Computed values

Compound	Symmetry	System	Functional	Remark	Result	experimental value
GaCdInF6	P312	-	LDA	-	calculated minimum vertical band gap 2.762 eV	-
TaSi2	Fddd	shear strain of +6.75% between the [100] and [001] directions	optB88-vdW	-	average DOS within approximately ±0.2 eV of the Fermi level 0.294 states/eV per atom	-
OsSc2Ca3	P4/mmm	-	WC	doubtful: it includes the strain energy of another functional's geometry	formation energy per atom -0.08 eV/atom	-
TiZnN2	I-42d	-	DD-PBE0	-	calculated minimum vertical band gap 3.553 eV	-
BaSc3Al8	P3m1	-	GGA-PBEsol	-	atomic volume 19.4 Å³ per atom	-
Pb2Cs2I3Cl2Br	Amm2	-	r²SCAN	-	atomic volume 42.8 Å³ per atom	-
CuBa2	I4/mmm	-	HISS	-	atomic volume 42.3 Å³ per atom	-
Ir2CuAl	P4mm	-	PET-MAD-S 1.6 (machine-learned potential)	-	single-crystal elastic constant C44 166.7 GPa; Voigt-Reuss-Hill Poisson ratio ν_VRH 0.309; longitudinal wave velocity of the polycrystalline aggregate 4.888 km/s; S-wave velocity of the polycrystalline material 2.568 km/s; elastic Debye temperature θD 361.2 K	-
BiSeO	I4/mmm	+2% uniaxial strain along [001]	GGA-PBEsol	-	unit-cell parameter a 3.959 Å; lattice parameter c 15.69 Å; crystallographic density Dx 8.210 g/cc; mean nearest-neighbour distance 2.357 Å; shortest center-to-vertex distance in the Se coordination polyhedron 2.365 Å; longest Se bond length in the first coordination shell 2.365 Å	-
stannite SnCoCu2S4	-	-	r²SCAN	not the ground state	atomic volume 19.4 Å³ per atom	volume = 19.63 Å³/atom (diffraction)
ZrTiMoLi	F-43m	-	GGA-PBEsol	-	single-crystal elastic constant C44 37.17 GPa; direction-averaged Drude plasma frequency 4.285 eV; direction-averaged ρλ 11.03 10⁻¹⁶ Ω m²; Voigt-Reuss-Hill Poisson ratio ν_VRH 0.351; longitudinal wave velocity of the polycrystalline aggregate 5.296 km/s; S-wave velocity of the polycrystalline material 2.534 km/s	-
AlB2P3	P3m1	-	GGA-PBEsol	-	min. optical phonon freq. at Γ (imag. as negative) 109.2 cm-1	-